Computed values

At the PBEsol+D3(BJ) level, In$_{3}$GaTeSe$_{3}$ in P3m1 shows a theoretical E$_{gap}$ (HOMO-LUMO) of 0.161 eV.
At the DFT (PBEsol) level, the (100) surface of MnP-type NiSi in Pnma (10.3 Å film) (remark: doubtful: it includes the strain energy of another functional's geometry) shows a surface energy of 2.6 J m-2.
At the DFT (PBEsol) level, $\mathrm{P_{As}}$ in In$_{3}$AsSb$_{2}$ in P$\bar{3}$m1 (site fraction 1/4) (remark: doubtful) shows a DOS within ~0.4 eV of E$_{F}$ of 0.472 states/eV per atom.
According to HSE06@PBE, rhombohedral gallium fluoride has a theoretical widest band gap in the vicinity of the Fermi level of 6.829 eV and a theoretical E$_{gap}$ (HOMO-LUMO) of 6.829 eV. Experiment gives it a band gap of 9.8 eV.
According to MS2, a (010) slab of ordered GeS$_{0.5}$Te$_{0.5}$ in Cm (6.0 Å thin film) (remark: doubtful: it includes the strain energy of another functional's geometry) has a surface energy of 0.4 J m-2.
At the r2SCAN meta-GGA level, zinc telluride shows an average volume per atom of 29 Å³/atom. Experimentally, it has a volume of 28.22 Å³/atom (diffraction).
According to DFT-LDA, a (001) slab of moganite (silica) in C2/c (13.7 Å thin film) (remark: doubtful: it includes the strain energy of another functional's geometry) has a surface energy of 2.3 J m-2. As measured, SiO2 (amorphous) has a mean surface energy of 0.26 J/m² (296 K, total surface energy, anhydrous, heat of solution).
According to DFT (PBEsol), a (11$\bar{2}$0) slab of YInTeSe in R3m (8.4 Å thin film) has a surface energy of 0.5 J m-2.
According to DFT-LDA, Au3Cu3Sn2 in Amm2 has a cell length a of 4.239 angstrom, a lattice parameter b of 6.020 angstrom and a c-axis length of 10.10 angstrom.
At the DFT-LDA level, $\mathrm{W_{Te}}^{×}$ in a sheet of WSeTe (in-plane strain ε$_{xx}$ = ε$_{yy}$ = +1.2%, 36 atoms per cell) shows a M$_{tot}$ per cell of 2 μB and a largest on-site spin moment of 0.998 μB.
At the DFT (PBE) level, a (001) slab of yttrium tantalate in P2$_{1}$/c (3.8 Å thin film) shows an average nearest-neighbour interatomic distance of 1.952 angstrom, a separation of the film's two opposite outermost atomic planes of 3.248 angstrom and a shortest interatomic contact of 1.835 angstrom.
At the r2SCAN meta-GGA level, $\mathrm{As_{B}}^{×}$ in GaBPAs in P3m1 (calculated in a cell of 36 atoms) shows a mean radial shift ⟨Δr⟩ of the defect's first neighbours (negative if inward) of 0.351 angstrom and a maximum host-atom displacement Δr$_{max}$ of 0.426 angstrom.